First-principles data

Task: estimate the r²SCAN result for Tl<sub>2</sub>CuPS<sub>4</sub> (space group C2, No. 5).
Answer: crystal density 5.30 g/cm^3, E<sub>compound</sub> − E<sub>competing</sub> phases 60 meV per atom and atomization energy per atom 3.32 eV atom⁻¹

Task: estimate the the learned potential PET-OMATPES, at its own relaxed structure and not DFT's result for Ti<sub>4</sub>Ni<sub>4</sub>Be<sub>2</sub>Si<sub>5</sub> (space group I4/mmm, No. 139).
Answer: equilibrium volume predicted by a machine-learned interatomic potential 12.33 Å³ per atom, ML-potential energy of formation for structures optimised with the same potential -0.702 eV atom⁻¹ and formation energy with respect to competing phases, with relaxations and energies from the same ML interatomic potential 8 meV per atom

Q: What does PBE give for CsRhSn<sub>2</sub>S<sub>6</sub> (space group P-31m, No. 162)?
A: The crystal density is 3.60 g/cm^3, the E<sub>compound</sub> − E<sub>competing</sub> phases is -107 meV per atom and the atomization energy per atom is 3.81 eV atom⁻¹.

Task: estimate the r²SCAN result for Li<sub>4</sub>HgAs<sub>2</sub> (space group Pmma, No. 51).
Answer: formation energy -0.61 eV atom⁻¹

Task: estimate the PBEsol+DMFT at 600 K result for Cs<sub>2</sub>NiO<sub>3</sub> (space group Cmcm, No. 63) (double counting: following, kelvin: 600).
Answer: magnetic-ion character at the poorer band edge in DMFT, set to 0 if gapless or if a wide band determines the gap 0.0 %

Task: estimate the r²SCAN result for Mn2Pd (space group I4/mmm).
Answer: net spin moment 0.00 μB per atom

Q: What does r2SCAN+rVV10 give for CsRbBr<sub>2</sub> (space group Fm-3m, No. 225)?
A: The volume per atom is 36.5 Å³ per atom.

Q: What does r2SCAN+U give for VO (space group R3m, No. 160)?
A: The crystal density is 5.50 g/cm^3 and the E<sub>compound</sub> − E<sub>competing</sub> phases is 56 meV per atom.
As measured, VO (NaCl structure, Fm-3m) has a density of 5.6 g/cm³ (about 15% Schottky vacancies, pyknometry).

Q: What does r2SCAN+U give for Pb2MnReO6 (space group I4mm)?
A: The formation energy is -1.70 eV atom⁻¹.

Task: estimate the r2SCAN+rVV10 result for SrCdHf<sub>2</sub>O<sub>6</sub> (space group R3, No. 146).
Answer: formation energy -3.26 eV atom⁻¹

Task: estimate the r²SCAN result for Mg<sub>2</sub>MnMoO<sub>6</sub> (space group R3, No. 146).
Answer: formation energy -2.42 eV atom⁻¹

Task: estimate the HSE06 result for LiBi<sub>2</sub>SbO<sub>6</sub> (space group P2<sub>1</sub>/c, No. 14).
Answer: formation energy -1.37 eV atom⁻¹

Task: estimate the r2SCAN+rVV10 result for Au12S5Br2 (space group I-42m).
Answer: volume per atom 24.3 Å³ per atom

Task: estimate the HSE06 result for H<sub>6</sub>Si<sub>2</sub>O (space group Cmc2<sub>1</sub>, No. 36).
Answer: calculated E<sub>g</sub>^dir 6.29 eV

Task: estimate the r2SCAN+rVV10 result for Ra<sub>2</sub>HgAs<sub>2</sub> (space group Ibam, No. 72).
Answer: formation energy -0.93 eV atom⁻¹

Q: What does r²SCAN give for TiCoBe<sub>4</sub> (space group Cmmm, No. 65) (no spin)?
A: The formation energy is -0.20 eV atom⁻¹.

Task: estimate the r2SCAN+U result for Li<sub>3</sub>Ni<sub>2</sub>MoO<sub>6</sub> (space group C2/m, No. 12).
Answer: formation energy -1.86 eV atom⁻¹

Q: What does PBE give for Fe<sub>5</sub>B<sub>2</sub>P (space group I4/mcm, No. 140)?
A: The net spin moment is 1.06 μB per atom.
Experimentally, it has a saturation moment per atom of 1 μB (tetragonal Cr5B3 type, ceramic, 5 K, SQUID magnetometry).

Task: estimate the r²SCAN result for K<sub>2</sub>MnO<sub>2</sub> (space group C222<sub>1</sub>, No. 20).
Answer: calculated E<sub>g</sub>^dir 0.87 eV

Task: estimate the r²SCAN result for Sr<sub>2</sub>Mn<sub>2</sub>CuSb<sub>4</sub> (space group P4mm, No. 99).
Answer: formation energy -0.64 eV atom⁻¹

Q: What does HSE06 give for Li2SnN2 (space group P-3m1)?
A: The net spin moment is 0.00 μB per atom.

Q: What does r2SCAN+rVV10 give for SbIF8 (space group P-1)?
A: The volume per atom is 15.2 Å³ per atom.

Task: estimate the r²SCAN result for TiMoB<sub>2</sub> (space group Pmc2<sub>1</sub>, No. 26).
Answer: calculated VBM–CBM gap 0.00 eV

Q: What does r2SCAN+rVV10 give for Cs<sub>2</sub>Sn<sub>2</sub>S<sub>5</sub> (space group C2, No. 5) (remark: with a line 92% as strong at 305 cm⁻¹)?
A: The ν of the most intense IR absorption is 385 1/cm.